Computed values

According to PET-OMAD-S+D3(BJ) (machine-learned potential), 2H-SnS2 (space group P-3m1, trigonal) has an average lattice thermal conductivity at 300 K of 9.765 W/m-K, a κL perpendicular to c at 300 K of 13.24 W/m-K, a c-axis lattice thermal conductivity at 300 K of 2.804 W/m-K and an average lattice thermal conductivity of the isotopically pure crystal at 300 K of 10.04 W/m-K. In the lab, SnS2 (P-3m1) shows a thermal conductivity of 3.45 W/(m K) (nanostructure, 16 nm, in the basal plane, 295 K, microfabricated thermoelectric measurement platform). At the PET-OMAD-S (machine-learned potential) level, B8 BaO shows an average lattice thermal conductivity at 300 K of 3.882 W/m-K, a κL perpendicular to c at 300 K of 3.439 W/m-K, a c-axis lattice thermal conductivity at 300 K of 4.769 W/m-K and an average lattice thermal conductivity of the isotopically pure crystal at 300 K of 3.890 W/m-K. As measured, BaO (Fm-3m) has a thermal conductivity of 3 W/(m K) (ceramic, 298 K) and a thermal conductivity of 2.3 W/(m K) (300 K). According to DFT (PBEsol), B1 ZnO (+1.5% [001] uniaxial strain) (remark: doubtful: two programs disagree under PBEsol) has an average lattice thermal conductivity at 300 K of 8.425 W/m-K, a κL perpendicular to c at 300 K of 8.672 W/m-K, a c-axis lattice thermal conductivity at 300 K of 7.932 W/m-K and an average lattice thermal conductivity of the isotopically pure crystal at 300 K of 8.531 W/m-K. As measured, unstrained ZnO (P63mc) has a thermal conductivity of 54 W/(m K) (single crystal, along c, 300 K). As measured, unstrained ZnO (wurtzite, P63mc) has a thermal conductivity of 0.54 W/(cm K) (300 K) and a thermal conductivity of 60 W/(m K) (in the basal plane). At the PET-MAD-S 1.6 (machine-learned potential) level, Al6P3AsSb2 (space group P3m1, trigonal) (-0.5% [0001] uniaxial strain) shows an average lattice thermal conductivity at 300 K of 24.72 W/m-K, a κL perpendicular to c at 300 K of 31.41 W/m-K, a c-axis lattice thermal conductivity at 300 K of 11.36 W/m-K and an average lattice thermal conductivity of the isotopically pure crystal at 300 K of 24.89 W/m-K. At the DFT (r2SCAN) level, MgZnO2 (space group P63mc) (at 9 GPa) shows an average lattice thermal conductivity at 300 K of 38.50 W/m-K, a κL perpendicular to c at 300 K of 45.20 W/m-K, a c-axis lattice thermal conductivity at 300 K of 25.09 W/m-K and an average lattice thermal conductivity of the isotopically pure crystal at 300 K of 42.41 W/m-K. According to PET-OMAD-S (machine-learned potential), alpha-Ge has an average lattice thermal conductivity at 300 K of 41.63 W/m-K and an average lattice thermal conductivity of the isotopically pure crystal at 300 K of 45.92 W/m-K. Experimentally, it has a thermal conductivity of 0.58 W/(cm K) (300 K, intrinsic). At the PET-OMat-S+D3(BJ) (machine-learned potential) level, GeSiO4 (space group I4_1md, tetragonal) (-2% [110] uniaxial strain) shows an average lattice thermal conductivity at 300 K of 30.32 W/m-K, a κL perpendicular to c at 300 K of 26.55 W/m-K, a c-axis lattice thermal conductivity at 300 K of 37.88 W/m-K and an average lattice thermal conductivity of the isotopically pure crystal at 300 K of 31.47 W/m-K. According to PET-OMat-S (machine-learned potential), ScCu2InO4 (space group P-3m1) has an average lattice thermal conductivity at 300 K of 16.26 W/m-K, a κL perpendicular to c at 300 K of 14.73 W/m-K, a c-axis lattice thermal conductivity at 300 K of 19.33 W/m-K and an average lattice thermal conductivity of the isotopically pure crystal at 300 K of 16.64 W/m-K. According to PET-MAD-S 1.6 (machine-learned potential), ScGaCu2O4 (space group P-3m1, trigonal) (1/1 superlattice) has an average lattice thermal conductivity at 300 K of 14.63 W/m-K, a κL perpendicular to c at 300 K of 12.15 W/m-K, a c-axis lattice thermal conductivity at 300 K of 19.61 W/m-K and an average lattice thermal conductivity of the isotopically pure crystal at 300 K of 14.86 W/m-K. According to DFT (r2SCAN), NaYS2 (space group R-3m) has an average lattice thermal conductivity at 300 K of 4.994 W/m-K, a κL perpendicular to c at 300 K of 6.272 W/m-K, a c-axis lattice thermal conductivity at 300 K of 2.437 W/m-K and an average lattice thermal conductivity of the isotopically pure crystal at 300 K of 5.013 W/m-K. According to PET-OMAD-S (machine-learned potential), FeB2 (space group Pnma) (at 20 GPa) has an average lattice thermal conductivity at 300 K of 65.52 W/m-K and an average lattice thermal conductivity of the isotopically pure crystal at 300 K of 68.02 W/m-K. According to DFT (r2SCAN), ScCuO2 (space group C2/m, monoclinic) has an average lattice thermal conductivity at 300 K of 29.16 W/m-K and an average lattice thermal conductivity of the isotopically pure crystal at 300 K of 29.77 W/m-K. According to DFT (PBEsol), CaMg2N2 (space group P-3m1, trigonal) has an average lattice thermal conductivity at 300 K of 14.01 W/m-K, a κL perpendicular to c at 300 K of 14.97 W/m-K, a c-axis lattice thermal conductivity at 300 K of 12.09 W/m-K and an average lattice thermal conductivity of the isotopically pure crystal at 300 K of 14.37 W/m-K. At the PET-OMat-S (machine-learned potential) level, Si3GeO8 (space group R-3) shows an average lattice thermal conductivity at 300 K of 11.42 W/m-K, a κL perpendicular to c at 300 K of 9.953 W/m-K, a c-axis lattice thermal conductivity at 300 K of 14.36 W/m-K and an average lattice thermal conductivity of the isotopically pure crystal at 300 K of 11.67 W/m-K. At the DFT (r2SCAN) level, ZnAlPS (space group R3m, rhombohedral) (remark: doubtful) shows an average lattice thermal conductivity at 300 K of 21.32 W/m-K, a c-axis lattice thermal conductivity at 300 K of 19.14 W/m-K and an average lattice thermal conductivity of the isotopically pure crystal at 300 K of 22.15 W/m-K. According to PET-OMat-S (machine-learned potential), PbO (space group P2_13, cubic) has an average lattice thermal conductivity at 300 K of 4.347 W/m-K and an average lattice thermal conductivity of the isotopically pure crystal at 300 K of 4.354 W/m-K. Experimentally, PbO (phase not stated) has a thermal conductivity of 2.9 W/(m K) (polycrystal, 311 K). At the DFT (PBEsol) level, Sn2PbSiO8 (space group C2/m, monoclinic) (remark: doubtful: two programs disagree under PBEsol) shows an average lattice thermal conductivity at 300 K of 8.828 W/m-K and an average lattice thermal conductivity of the isotopically pure crystal at 300 K of 8.908 W/m-K. According to PET-OMat-S (machine-learned potential), Ba2SeTe (space group P4/mmm) has an average lattice thermal conductivity at 300 K of 2.377 W/m-K, a κL perpendicular to c at 300 K of 2.449 W/m-K, a c-axis lattice thermal conductivity at 300 K of 2.231 W/m-K and an average lattice thermal conductivity of the isotopically pure crystal at 300 K of 2.398 W/m-K. According to DFT (r2SCAN), Mg4ZnO5 (space group I4/mmm, tetragonal) (pressure: 6 GPa) has an average lattice thermal conductivity at 300 K of 29.52 W/m-K, a κL perpendicular to c at 300 K of 33.39 W/m-K and an average lattice thermal conductivity of the isotopically pure crystal at 300 K of 31.39 W/m-K. At the PET-OMAD-S (machine-learned potential) level, Mg3BN3 (space group P6_3/m, hexagonal) (pressure: 9 GPa) shows an average lattice thermal conductivity at 300 K of 23.26 W/m-K, a κL perpendicular to c at 300 K of 20.79 W/m-K, a c-axis lattice thermal conductivity at 300 K of 28.19 W/m-K and an average lattice thermal conductivity of the isotopically pure crystal at 300 K of 24.24 W/m-K. According to PET-MAD-S 1.6 (machine-learned potential), K2NaLiSe2 (space group P-4m2, tetragonal) has an average lattice thermal conductivity at 300 K of 1.347 W/m-K, a κL perpendicular to c at 300 K of 1.486 W/m-K, a c-axis lattice thermal conductivity at 300 K of 1.068 W/m-K and an average lattice thermal conductivity of the isotopically pure crystal at 300 K of 1.357 W/m-K. At the PET-OMAD-S (machine-learned potential) level, CuInTe2 (space group I-42d, tetragonal) shows an average lattice thermal conductivity at 300 K of 6.628 W/m-K, a κL perpendicular to c at 300 K of 6.714 W/m-K, a c-axis lattice thermal conductivity at 300 K of 6.458 W/m-K and an average lattice thermal conductivity of the isotopically pure crystal at 300 K of 6.712 W/m-K. Measurements on CuInTe2 (I-42d) find a thermal conductivity of 4.9 W/(m K) (chalcopyrite, 300 K). According to PET-OMAD-S (machine-learned potential), InAl2BN4 (space group P-42m, tetragonal) (+1.2% [001] uniaxial strain) has an average lattice thermal conductivity at 300 K of 46.63 W/m-K, a κL perpendicular to c at 300 K of 48.04 W/m-K, a c-axis lattice thermal conductivity at 300 K of 43.83 W/m-K and an average lattice thermal conductivity of the isotopically pure crystal at 300 K of 47.05 W/m-K. At the PET-OMat-S (machine-learned potential) level, GaAl4N5 (space group Immm) (-1.5% uniaxial strain along [010]) shows an average lattice thermal conductivity at 300 K of 22.51 W/m-K and an average lattice thermal conductivity of the isotopically pure crystal at 300 K of 22.63 W/m-K. According to PET-OMAD-S (machine-learned potential), GaAl2P2As (space group P3m1, trigonal) (+1% [11-20] uniaxial strain) has an average lattice thermal conductivity at 300 K of 35.43 W/m-K, a κL perpendicular to c at 300 K of 39.51 W/m-K, a c-axis lattice thermal conductivity at 300 K of 27.25 W/m-K and an average lattice thermal conductivity of the isotopically pure crystal at 300 K of 35.88 W/m-K. At the DFT (PBEsol) level, CdHg5Se3Te3 (space group P3m1, trigonal) (remark: doubtful) shows an average lattice thermal conductivity at 300 K of 0.752 W/m-K, a κL perpendicular to c at 300 K of 0.779 W/m-K and an average lattice thermal conductivity of the isotopically pure crystal at 300 K of 0.754 W/m-K. According to PET-MAD-S 1.6 (machine-learned potential), B4P3Sb (space group Amm2, orthorhombic) (+1.5% [001] uniaxial strain) has an average lattice thermal conductivity at 300 K of 157.5 W/m-K and an average lattice thermal conductivity of the isotopically pure crystal at 300 K of 178.3 W/m-K. According to PET-OMAD-S (machine-learned potential), rock-salt MgSe (pressure: 4.5 GPa) has an average lattice thermal conductivity at 300 K of 16.04 W/m-K and an average lattice thermal conductivity of the isotopically pure crystal at 300 K of 16.84 W/m-K. At the DFT (r2SCAN) level, CuCNTe (space group P6_3mc, hexagonal) shows an average lattice thermal conductivity at 300 K of 3.936 W/m-K, a κL perpendicular to c at 300 K of 3.083 W/m-K, a c-axis lattice thermal conductivity at 300 K of 5.641 W/m-K and an average lattice thermal conductivity of the isotopically pure crystal at 300 K of 3.962 W/m-K. At the PET-MAD-S 1.6 (machine-learned potential) level, ilmenite-type MgTiO3 (-3% [0001] uniaxial strain) shows an average lattice thermal conductivity at 300 K of 13.94 W/m-K, a κL perpendicular to c at 300 K of 14.07 W/m-K, a c-axis lattice thermal conductivity at 300 K of 13.68 W/m-K and an average lattice thermal conductivity of the isotopically pure crystal at 300 K of 14.10 W/m-K. Experiment gives unstrained MgTiO3 (R-3) a thermal conductivity of 7.53 W/(m K) (commercial dielectric ceramic grade) and a thermal conductivity of 6.7 W/(m K) (ceramic, 298 K, 1.7% porosity). At the PET-MAD-S 1.6 (machine-learned potential) level, Al3As2Sb (space group P3m1, trigonal) (pressure: 1 GPa) shows an average lattice thermal conductivity at 300 K of 30.41 W/m-K, a κL perpendicular to c at 300 K of 36.69 W/m-K, a c-axis lattice thermal conductivity at 300 K of 17.83 W/m-K and an average lattice thermal conductivity of the isotopically pure crystal at 300 K of 30.69 W/m-K. According to PET-MAD-S 1.6 (machine-learned potential), zinc-blende AlAs (space group F-43m, cubic) (under +1.5% shear between [001] and [110]) has an average lattice thermal conductivity at 300 K of 94.16 W/m-K and an average lattice thermal conductivity of the isotopically pure crystal at 300 K of 94.16 W/m-K. In the lab, unstrained AlAs (F-43m) shows a thermal conductivity of 84 W/(m K) (bulk, approximate value).